DFT results

According to MACE-MPA-0 (machine-learned potential), V2S3 (R-3c) has a cell volume per atom of 16.1 A^3/atom.
At the rVV10 level, Hf3SnSe6Te2 (Cm) shows a cell volume per atom of 27.9 A^3/atom.
At the PBEsol level, Ni7LiCu4 (Pmm2) shows a cell volume per atom of 10.7 A^3/atom.
At the PET-OMat-S (machine-learned potential) level, Mn5Fe (P-6m2) shows a cell volume per atom of 10.8 A^3/atom.
According to PET-MAD-S 1.6 (machine-learned potential), Ti6Si2CN2 (C2) has a cell volume per atom of 13.0 A^3/atom.
According to PET-OMAD-S (machine-learned potential), PdCuAu6 (I4/mmm) has a cell volume per atom of 16.0 A^3/atom.
At the r2SCAN level, CsLiSeO4 (F-43m) shows a cell volume per atom of 19.2 A^3/atom.
At the r2SCAN level, Ca4ZrPd5 (P4/mmm) shows a cell volume per atom of 21.0 A^3/atom.
According to vdW-DF3-opt1, WO3 (P4/nmm) has a cell volume per atom of 14.0 A^3/atom. When WO3 (P4/nmm) is measured, the volume is 13.83 Å³/atom (diffraction).
According to PBEsol, RuCoCu2Al5 (Imm2) has a cell volume per atom of 15.5 A^3/atom.
At the PBEsol level, Co2Pt4CuAl (Cm) shows a cell volume per atom of 13.4 A^3/atom.
According to MACE-MPA-0 (machine-learned potential), Sr4Ir2Cd3In (Cm) has a cell volume per atom of 29.2 A^3/atom.